Crystal	Symmetry	Case	experimental value	Method	Cell volume per atom [Å^3/atom]
AlBN2	No. 156	-2.4% isotropic strain within the (0001) plane	-	MACE-MPA-0 (machine-learned potential)	7.9
Ti2SrBaO6	No. 123	[001] axis strained uniaxially by -1.5%	-	PBE	12.5
anti-NiAs-type NbN	-	[1-100] axis strained uniaxially by +1.6%	unstrained NbN (P63/mmc): volume = 10.55 Å³/atom (diffraction)	r2SCAN	10.9
4H-SiC	P63mc	started as P63mc (form 1)	SiC (R3m): volume = 10.33 Å³/atom (diffraction)	rVV10	10.6
Ge2Sb2Se5	No. 8	-	-	MACE-MPA-0 (machine-learned potential)	27.7
plattnerite (PbO2)	-	-	volume = 13.87 Å³/atom (diffraction)	PET-OMat-S (machine-learned potential)	14.8
ordered GeS0.5Se0.5	No. 129	-	-	PET-MAD-S 1.6 (machine-learned potential)	22.4
1T-HfS2	P-3m1	-0.5% biaxial strain in the (0001) plane	-	PBE+D3(BJ)	21.4
NiTi2ZrSi4	No. 6	-	-	PET-OMat-S (machine-learned potential)	15.0
Sn5O6	No. 14	[001] axis strained uniaxially by -2%	-	PBE+D3(BJ)	17.4
Al5GaN6	No. 6	-	-	PBEsol	10.6
In8TeS3Se4	No. 156	[1-100] axis strained uniaxially by +2%	-	r2SCAN+D3(BJ)	29.4
GaIrCu2	No. 225	under an applied pressure of 15 GPa	-	PET-OMAD-S (machine-learned potential)	11.9
In2NAs	R3m	-3% biaxial strain in the (0001) plane	-	PET-OMat-S (machine-learned potential)	21.4
HfSiO4	No. 3	-	HfSiO4 (I41/amd): volume = 10.73 Å³/atom (diffraction)	PBEsol	18.6
VWO4	No. 14	spins antiparallel between neighbouring (001) planes	-	vdW-DF-cx	10.5